Computed values

Q: What does r2SCAN give for PtBe (P213)?
A: The volume is 11.8 Å³/atom.

Task: estimate the r²SCAN+U result for brownmillerite Sr2Fe2O5 (Ima2).
Answer: volume 13.6 Å³/atom
Experimentally, Sr2Fe2O5 (Ima2) has a volume of 13.57 Å³/atom (diffraction).

Task: estimate the evGW0 from r²SCAN result for RhIrSe3 (R-3).
Answer: evGW0 direct band gap 1.05 eV

Q: What does r2SCAN give for DyCdGa (P-62m)?
A: The shear modulus G is 55 GPa and the E-modulus is 133 GPa.

Task: estimate the HSE06 result for NbPtGa (F-43m).
Answer: calculated band gap Eg 1.07 eV

Task: estimate the r²SCAN+rVV10 result for MgH2 (P-3m1).
Answer: shear modulus G 19 GPa and E-modulus 46 GPa

Q: What does r²SCAN+rVV10 give for Li2Ga3AsTe4 (Cmc21)?
A: The mass density is 4.84 g/cc, the E_hull (compound itself excluded from the hull) is 31 meV/atom and the cohesive energy per atom is 3.17 eV atom⁻¹.

Q: What does DD-r²SCANH with spin-orbit coupling give for GaAlSe3 (R3m)?
A: The calculated band gap Eg is 2.50 eV.

Q: What does PBEsol give for Ni3H2Se (I4/mmm)?
A: The incompressibility is 62 GPa.

Q: What does HSE06, intrinsic part, bands filled at 300 K give for In4Bi3Sb (P4mm)?
A: The spin-Hall conductivity (SHC) at the HSE06 level is 679 ħ/e S/cm and the collinear spin Hall conductivity from HSE06 with spins parallel to the spin current is 267 ħ/e S/cm.

Task: estimate the r2SCAN result for AlReO4 (Cmmm).
Answer: total magnetic moment per atom 0.00 μB/atom

Q: What does r2SCAN give for Pd3TeO6 (C2/m)?
A: The mass density is 7.11 g/cc, the E_hull (compound itself excluded from the hull) is 25 meV/atom and the cohesive energy per atom is 3.86 eV atom⁻¹.

Task: estimate the r2SCAN result for SrAg6Al4Ge2O12 (Cm).
Answer: E_form -2.06 eV atom⁻¹

Task: estimate the phonons at Γ and the response to a field (r²SCAN) result for Na2InGaGe4 (Cc) (temperature: 600, bands: hse06, carriers: holes, doping: 19).
Answer: static dielectric constant εs (AMSET input) 24.6 and effective polar optical phonon energy ħω_po 12 meV

Task: estimate the r²SCAN, intrinsic part, bands filled at 300 K result for Hf4WMoTe4 (Cmmm).
Answer: spin Hall conductivity σSH from the r2SCAN meta-GGA -278 ħ/e S/cm and collinear spin Hall conductivity from r2SCAN with spins parallel to the spin current 211 ħ/e S/cm

Task: estimate the r²SCANh result for PbSiO3 (Pm-3m).
Answer: total magnetic moment per atom 0.00 μB/atom